ZnCd2CaSe4 (R3m, no. 160)
functional: r²SCAN
remark: without LO-TO splitting
ω_max(Γ): 257 1/cm

Ga2V5ZrN2 (Amm2, no. 38)
functional: GGA-PBEsol
remark: without LO-TO splitting
ω_max(Γ): 631 1/cm

Nb3Ta4 (P6/mmm, no. 191)
functional: MACE-MPA-0 (machine-learned potential)
remark: without LO-TO splitting
ω_max(Γ): 286 1/cm

Nb5Al3 (Cmmm), on the lattice of Nb5In3
functional: PET-MAD-S 1.6 (machine-learned potential)
remark: without LO-TO splitting
ω_max(Γ): 263 1/cm

TlF (P4/nmm, no. 129), at a pressure of 0.5 GPa
functional: LDA
remark: without LO-TO splitting
ω_max(Γ): 238 1/cm

Bi2LaO4Br (P4/mmm, no. 123), uniaxially strained by +1.6% along [100], zero transverse strain
functional: r²SCAN
remark: without LO-TO splitting
ω_max(Γ): 503 1/cm

Sr2SiSe5 (Cm, no. 8)
functional: GGA-PBEsol
remark: without LO-TO splitting
ω_max(Γ): 452 1/cm

V2AlYO8 (I-4, no. 82)
functional: SevenNet-0 (machine-learned potential)
remark: without LO-TO splitting
ω_max(Γ): 813 1/cm

CsI2 (C2/m, no. 12)
functional: GGA-PBEsol
remark: without LO-TO splitting
ω_max(Γ): 160 1/cm

RbPbSbCl6 (P312), at 0.5 GPa
functional: GGA-PBEsol
remark: without LO-TO splitting
ω_max(Γ): 244 1/cm

MgWPd6 (P4/mmm)
functional: PET-OMAD-S (machine-learned potential)
remark: without LO-TO splitting
ω_max(Γ): 254 1/cm

Mg2NF (I41/amd), at 5 GPa
functional: r²SCAN
remark: without LO-TO splitting
ω_max(Γ): 620 1/cm

Cu2WTi3 (P4/mmm, no. 123)
functional: PET-MAD-S 1.6 (machine-learned potential)
remark: without LO-TO splitting
ω_max(Γ): 260 1/cm

3R-NbS2 (R3m)
functional: rVV10
remark: without LO-TO splitting
ω_max(Γ): 369 1/cm
expt.: highest zone-centre phonon = 450 cm⁻¹ (3-layer polytype, Raman spectroscopy)

HfSc2O2 (Immm, no. 71), cell parameters taken from Sc2HfN2
functional: MACE-MPA-0 (machine-learned potential)
remark: without LO-TO splitting
ω_max(Γ): 393 1/cm

SiC2N4 (Pn-3m, no. 224), at a pressure of 1 GPa
functional: r²SCAN
remark: without LO-TO splitting
ω_max(Γ): 2478 1/cm

Hg2Cd3MgS6 (P3m1, no. 156), uniaxial strain ε = +1.6% along [11-20]
functional: HSE06
remark: without LO-TO splitting
ω_max(Γ): 364 1/cm

NiRh4 (I4/m, no. 87)
functional: r²SCAN
remark: without LO-TO splitting
ω_max(Γ): 231 1/cm

P2Se (P2_1/m, no. 11), (001) biaxial strain, ε_∥ = +1.5%, ε_⊥ = 0
functional: r²SCAN+D3(BJ)
remark: without LO-TO splitting
ω_max(Γ): 454 1/cm

RhRbO2 (R-3m, no. 166)
functional: LDA
remark: without LO-TO splitting
ω_max(Γ): 528 1/cm

Ca2SrBaSb2O (I4mm, no. 107), (001) biaxial strain, ε_∥ = -3.6%, ε_⊥ = 0
functional: SevenNet-0 (machine-learned potential)
remark: without LO-TO splitting
ω_max(Γ): 250 1/cm

BeZnPb2P2As2 (P1)
functional: PET-OMat-S (machine-learned potential)
remark: without LO-TO splitting
ω_max(Γ): 537 1/cm

CsK2ScP2O8 (P-3m1), +1.2% uniaxial strain along [11-20]
functional: GGA-PBEsol
remark: without LO-TO splitting
ω_max(Γ): 1140 1/cm

TlKS2 (P-6m2, no. 187)
functional: PET-OMat-S (machine-learned potential)
remark: without LO-TO splitting
ω_max(Γ): 448 1/cm

ordered Sn0.5Ge0.5 (C2/m, no. 12), at a pressure of 4 GPa
functional: r²SCAN
remark: without LO-TO splitting
ω_max(Γ): 288 1/cm

Be2BaSb2 (I4/mmm, no. 139)
functional: GGA-PBEsol
remark: without LO-TO splitting
ω_max(Γ): 450 1/cm

La2Zn2AsSbO2 (P4mm), +2.4% biaxial strain in the (001) plane
functional: GGA-PBEsol
remark: without LO-TO splitting
ω_max(Γ): 380 1/cm

Ir4N (Pm-3m, no. 221)
functional: r²SCAN
remark: without LO-TO splitting
ω_max(Γ): 204 1/cm

alpha-Ta2C (P-3m1, no. 164), +1.2% shear, axes [11-20] and [1-100]
functional: r²SCAN
remark: without LO-TO splitting
ω_max(Γ): 663 1/cm

Ti2HfHg3N6 (C2/m, no. 12)
functional: HSE06
remark: without LO-TO splitting
ω_max(Γ): 768 1/cm

Rh6Lu2YCa3 (Cmmm, no. 65)
functional: r²SCAN
remark: without LO-TO splitting
ω_max(Γ): 241 1/cm

LiBO2 (Cc, no. 9)
functional: r²SCAN
remark: without LO-TO splitting
ω_max(Γ): 1497 1/cm